Computed values

SnO2 (space group P3221), at 16 GPa by PBE → volume 11.5 Å³/atom; vs measured: SnO2 (P42/mnm) at ambient pressure: volume 11.91 Å³/atom (diffraction)
pyrite iridium oxide by rVV10 → volume 10.3 Å³/atom; vs measured: IrO2 (P42/mnm): volume 10.68 Å³/atom (diffraction)
Al5InN4As2 (space group Cm), +2.4% uniaxial strain along [001] by PET-MAD-S 1.6 (machine-learned potential) → volume 14.7 Å³/atom
ScCu3Se3 (space group R-3), at 5 GPa by PET-OMat-S+D3(BJ) (machine-learned potential) → volume 16.7 Å³/atom
TaTe4 (space group P4/mcc), -3.6% biaxial strain in the (001) plane by PBEsol → volume 26.8 Å³/atom; vs measured: unstrained TaTe4 (P4cc): volume 28.89 Å³/atom (diffraction)
manganese telluride (space group Fm-3m), magnetic moments reversed on every other (111) plane by PBEsol → volume 22.6 Å³/atom; vs measured: MnTe (P63/mmc): volume 25.25 Å³/atom (diffraction)
AlInGa4P4As2 (space group Cm), biaxial ε_∥ = -2%, (100) plane by PBEsol → volume 21.1 Å³/atom
GeBi2S2Te2 (space group I-4m2) by PET-MAD-S 1.6 (machine-learned potential) → volume 28.2 Å³/atom
Ba2Hf2Se3Te3 (space group P-6m2), at a pressure of 4 GPa by PBE → volume 29.3 Å³/atom
Ga2TeSe (space group P-6m2), +0.8% uniaxial strain along [1-100] by PBE+D3(BJ) → volume 27.4 Å³/atom
SiSn (space group P6_3mc) by PBE → volume 27.9 Å³/atom
tantalum niobium phosphide TaNb4P5 (space group C2/m) by optB86b-vdW → volume 16.4 Å³/atom